DFT results

- SrPdFeAl5 in Imm2: r2SCAN polycrystalline longitudinal sound velocity 5.684 km s⁻¹, transverse wave speed c_T in a polycrystalline solid 3.366 km s⁻¹, Θ_D (elastic) 418.8 K
- orthorhombic BaSrGa₂Cl₁₀ in Imm2: PBEsol formation enthalpy -1.6 eV atom⁻¹
- tetragonal Mg₂Co₂Pb in P4/mbm: PBEsol net spin moment 0.2 μB per atom
- α-cristobalite SiO2 in P41212: PBEsol formation enthalpy -2.9 eV atom⁻¹ [experiment: formation enthalpy = -909 kJ/mol (α-cristobalite, 298 K)]
- orthorhombic V₃RhPt₄ in Amm2: r2SCAN average DOS within approximately ±0.2 eV of the Fermi level 0.992 states/eV per atom
- Pb3SnS4 in C2/m, C2/m order with 46% unlike pairs: PET-MAD-S 1.6 (machine-learned potential) volume 26 Å3/atom
- monoclinic MgZn₇O₈ in Cm, +1.6% (100) biaxial strain: vdW-DF-C09 hole effective mass (harmonic mean over directions) 0.566 m0
- CrN in P63mc: r2SCAN ρ 6.742 g cm⁻³, average nearest-neighbour interatomic distance 1.973 Å, cell parameter a 5.439 Å, unit-cell parameter c 5.076 Å, minimum pair distance r_min around Cr sites 1.971 Å [experiment: CrN (B1, Fm-3m): density = 6.1 g/cm³ (X-ray density)]
- K8AgAuBr6 in Immm: HSE06 calculated direct gap E_g,dir 2.664 eV
- SnPtNi6 in P4/mmm: PBEsol volume 12 Å3/atom
- tetragonal silver gallium disulfide: HSE06 calculated direct gap E_g,dir 2.273 eV [experiment: band gap = 2.62 eV (298 K)]
- trigonal Zr₅Se₈Te₂ in P3m1, -3% (0001) biaxial strain: r2SCAN+rVV10 lattice strain Δd/d_0 of the (0001) planes 1.544 %
- hexagonal Mo₄GaGeC₂ in P6̄m2: r2SCAN formation enthalpy -0.1 eV atom⁻¹
- tetragonal CuZnHgBTe₄ in I4̄: r2SCAN formation enthalpy -0.1 eV atom⁻¹
- Zr4Pt7Ge6 in Im-3m, at 2.5 GPa: PET-OMat-S (machine-learned potential) volume 17 Å3/atom
- BC8 elemental silicon, +2.4% strain applied along the [001] axis: HSE06 volume 18 Å3/atom [experiment: unstrained Si (Ia-3): volume = 18.26 Å³/atom (diffraction)]